Simulation summary

According to GW (G0W0 from PBEsol), Ge2OF2 in C2/m has a calculated smallest direct gap of 4.884 eV.
According to DFT (PBE), Y$_2$O$_3$ (yttrium(III) oxide) in P2$_1$/m, monoclinic (+1.5% biaxial strain in the (010) plane) has a calculated band gap of 2.86 eV. Measurements on unstrained Y2O3 (cubic, Ia-3) find a band gap of 5.6 eV.
At the optB88-vdW level, Hg3 Se1 Te2 in P-3m1, trigonal shows a lowest optical phonon at the zone centre (negative if imaginary) of 10.87 cm⁻¹.
According to HSE06@PBE, a sheet of SnPtSe2S2 (+1.5% biaxial strain in its plane) has a calculated smallest direct gap of 1.902 eV.
At the DFT (PBEsol) level, PbRuO3Se in Amm2 shows a net moment of 0.18 μB/atom.
According to DFT (r2SCAN), In4NPAs2 in Cm (Cm order with 46% unlike pairs) has a lattice constant a of 13.59 Å, a lattice constant b of 4.082 Å, a lattice constant c of 7.076 Å, a density of 5.627 g/cm³ and a mean distance to the nearest neighbour of 2.391 Å.
According to DFT (PBE), O4 Ta1 V1 in Cmmm, orthorhombic has a density of 7.255 g/cm³, a mean distance to the nearest neighbour of 2.003 Å, a lattice constant a of 6.617 Å, a lattice constant b of 6.743 Å, a lattice constant c of 3.035 Å and a mean distance from the V site to its 6 nearest neighbours of 2.022 Å.
At the HSE06@PBE level, Si3 Sn1 in R3m, rhombohedral (remark: doubtful: the step to a band edge, which was taken from another method's bands, may not hold here) shows a calculated band gap of 0.64 eV.
According to DFT (r2SCAN), Fe2 Na2 O7 Tl2 in P-3m1, trigonal has a largest spin moment on one atom of 2.520 μB.
According to DFT-LDA, Ge1 Si2 in Imma, orthorhombic (at 3 GPa) has a volume of 20.0 Å³/atom.
At the DFT-LDA level, AgCu3O2 in Cmce (-2% biaxial strain in the (001) plane) (remark: doubtful) shows a mean in-plane stress, positive in tension of -0.974 GPa.
According to DFT (PBEsol), Mo1 N2 Ti1 in Pmm2, orthorhombic has a volume of 9.7 Å³/atom.
At the r2SCAN+D3(BJ) level, Cu1 H12 N2 O6 Sn1 in P-1, triclinic shows a largest spin moment on one atom of 0.645 μB.
At the PET-OMAD-S (machine-learned potential) level, B2 O7 Pb1 Sc2 in R32, rhombohedral (+2% uniaxial strain along [0001]) shows an energy relative to the unstrained cell of 1.293 meV/atom and a uniaxial stress, positive in tension of 1.247 GPa.
At the AM05 level, Ge1 Si1 Ti1 Zr1 in Pm, monoclinic (+1.5% biaxial strain in the (001) plane) shows a density of states within about 0.2 eV of the Fermi level of 0.278 states/eV per atom.
According to PET-OMat-S (machine-learned potential), Cd3 Hg3 Se1 Te5 in P3m1, trigonal has an elastic constant C44 of 11.27 GPa, a Poisson's ratio (Hill average) of 0.330, a longitudinal speed of sound in a polycrystal of 2.826 km/s, a transverse speed of sound in a polycrystal of 1.423 km/s and an elastic Debye temperature of 144.5 K.
At the SevenNet-l3i5+D3(BJ) (machine-learned potential) level, Hf2 Mg1 O6 Zn1 in Pmc2$_1$, orthorhombic shows an energy of formation of -2.94 eV/atom.
At the DFT (PBE) level, face-centered tetragonal indium metal (at 8 GPa) shows a density of states within about 0.2 eV of the Fermi level of 0.413 states/eV per atom, a mean Fermi velocity of 15.98 10⁵ m/s, a Drude plasma energy (mean over directions) of 11.33 eV, a Drude plasma energy (in the basal plane) of 11.12 eV, a Drude plasma energy (along c) of 11.74 eV and a resistivity times mean free path, ρλ (mean over directions) of 6.529 10⁻¹⁶ Ω m². As measured, In (I4/mmm) at ambient pressure has a plasma energy of 10.9 eV (unrestricted Drude plus two-Lorentz fit).
According to DFT (PBE), Hf3TiN4 in Pm-3m has a density of states within about 0.2 eV of the Fermi level of 0.398 states/eV per atom.
At the DFT (PBE) level, Pd4GeSi in Pmmn shows a volume of 14.9 Å³/atom.
According to MS2, Na3Cl2I in P-3m1 has a hole mass (harmonic mean over directions) of 0.830 m_e.
At the SevenNet-0+D3(BJ) (machine-learned potential) level, SnSiO4 in F-43m (remark: without LO-TO splitting) shows a top optical phonon of 1056 cm-1.
At the hybrid DFT (HSE06) level, Mo1 O6 W1 in P4/nmm, tetragonal shows a calculated band gap of 1.24 eV.
At the SCAN level, Cr1 Fe1 Tl1 Zn1 in P4mm, tetragonal (remark: not the ground state; doubtful: it includes the strain energy of another functional's geometry) shows an energy of formation of 0.38 eV/atom.
According to DFT (PBE), As2 Cr1 K1 S7 in C2, monoclinic (+1.6% biaxial strain in the (001) plane) has a largest spin moment on one atom of 2.833 μB.
According to rev-vdW-DF2, S2 Se2 V1 W1 in P3m1, trigonal (+2.4% biaxial strain in the (0001) plane) has a density of states within about 0.2 eV of the Fermi level of 0.341 states/eV per atom, a spin polarisation near the Fermi level of -54.86 %, a largest spin moment on one atom of 0.737 μB, an energy relative to the unstrained cell of 14.62 meV/atom and a mean in-plane stress, positive in tension of 5.048 GPa.
According to WC, HfTiO$_4$ (hafnium titanate) in I-4m2, tetragonal (remark: doubtful: it includes the strain energy of another functional's geometry) has an energy of formation of -3.34 eV/atom. When HfTiO4 (orthorhombic alpha-PbO2 type, disordered, Pbcn) is measured, the formation enthalpy is -2034 kJ/mol (powder, 298 K, oxide-melt solution calorimetry with tabulated oxide enthalpies).
According to DFT (r2SCAN), Ag1 Ba6 In1 in P-6m2, hexagonal has an energy of formation of -0.10 eV/atom.
At the GLLB-SC level, ZrGeO$_4$ (zirconium orthogermanate) in I4$_1$/a, tetragonal (remark: doubtful) shows a hole mass (harmonic mean over directions) of 1.402 m_e.
At the vdW-DF level, AuO$_2$ (gold dioxide) in Cmcm, orthorhombic shows an energy of formation of 0.20 eV/atom.
According to DFT (PBEsol), K1 La1 O6 Ru2 in Amm2, orthorhombic (+3.6% biaxial strain in the (001) plane, other dimensions held) has a lowest optical phonon at the zone centre (negative if imaginary) of 89.68 cm⁻¹.
According to DFT (r2SCAN), S4 Sb1 V1 in P3m1, trigonal has a net moment of 0.18 μB/atom.